DFT results

At the r²SCAN level, RuSi<sub>2</sub> (space group Fm-3m) shows a density of states within about 0.2 eV of the Fermi energy of 0.701 states/eV per atom and a mean Fermi speed of 5.959 10⁵ m/s.
At the GGA-PBEsol level, Ni2PAs (space group Amm2) (+1.5% uniaxial strain along [010]) shows a theoretical E<sub>g</sub> of 0.00 eV.
According to SevenNet-l3i5 (machine-learned potential), B<sub>2</sub>AlSb<sub>3</sub> (space group Imm2) has a polycrystalline shear modulus in the Voigt-Reuss-Hill approximation of 34.53 GPa, an E<sub>Hill</sub> of 87.69 GPa, a ν<sub>VRH</sub> of 0.270, a theoretical Vickers hardness (H<sub>v</sub>, empirical model) of 5.214 GPa, a polycrystalline longitudinal elastic wave velocity v<sub>l</sub> of 4.580 km/s and a v<sub>t</sub> (polycrystal) of 2.571 km/s.
According to GGA-PBEsol, SiC (silicon carbide) (space group Pmma) has a density of states within about 0.2 eV of the Fermi energy of 0.143 states/eV per atom.
According to r²SCAN, Cs2CdSeSO6 (space group R3m) (at 4.5 GPa) has a ΔV/V<sub>0</sub> of -8.267 %.
According to r2SCAN+rVV10, TiS2 (space group P-3m1) has a lowest optical phonon frequency at Γ (imaginary shown as negative) of 148.3 cm^-1.
At the HSE06@PBE level, cubic LaAlO3 (space group Pm-3m) (+2% biaxial strain in the (111) plane, other dimensions held) shows a theoretical E<sub>g</sub> of 5.05 eV. When unstrained LaAlO3 (perovskite, R-3c) is measured, the band gap is 5.6 eV.
At the r²SCAN level, NbTiSr<sub>2</sub>O<sub>6</sub> (space group P4/mmm) (sheared by +4.5% between the [110] and [001] axes) shows an average distance from each atom to its closest neighbor of 2.128 Å, a minimum first-shell coordination distance d<sub>min</sub> of Ti of 1.978 Å and a distance from Ti to its farthest first-shell neighbor of 1.991 Å.
At the GGA-PBE level, LiCuH2 (space group I-42d) shows a cell volume per atom of 8.5 Å3/atom.
According to HSEsol, TiZrBa<sub>2</sub>O<sub>6</sub> (space group P4/mmm) has a theoretical E<sub>g</sub> of 3.28 eV. In experiments on TiZrBa2O6 (alloy, Pm-3m), the band gap is 3.3 eV (diffuse reflectance).
At the PBEsol0 level, ordered AlAs<sub>0.5</sub>Sb<sub>0.5</sub> (space group P-4m2) shows a theoretical E<sub>g</sub> of 2.00 eV.
At the vdW-DF-cx level, ordered In<sub>0.5</sub>Ga<sub>0.5</sub>S (space group P-6m2) shows a theoretical E<sub>g</sub> of 1.00 eV.
At the LDA level, Al<sub>2</sub>NiCo (space group P2<sub>1</sub>) (at 9 GPa) shows a density of states within about 0.2 eV of the Fermi energy of 0.735 states/eV per atom.
According to revPBE, Fe3Si (space group Pm-3n) has a density of states within about 0.2 eV of the Fermi energy of 0.768 states/eV per atom, a spin polarisation near the Fermi level of -10.49 % and a largest local spin magnetic moment μ<sub>spin</sub> of 2.236 μB. Measurements on Fe3Si (Fm-3m) find an ordered moment of 2.4 μB (for Fe).
According to AM05, MoBaS<sub>4</sub> (space group I4<sub>1</sub>/a) (under uniaxial strain of -3% in the [001] direction) has a cell volume per atom of 27.7 Å3/atom.
At the r2SCAN+D3(BJ) level, B<sub>3</sub>P<sub>2</sub>As (space group I-4m2) (under uniaxial strain of +0.5% in the [100] direction) shows an orientationally averaged effective hole mass (harmonic average) of 0.253 m0, a ΔE vs. the undeformed cell of 0.276 meV/atom and an applied uniaxial stress (σ > 0 for tension) of 1.876 GPa.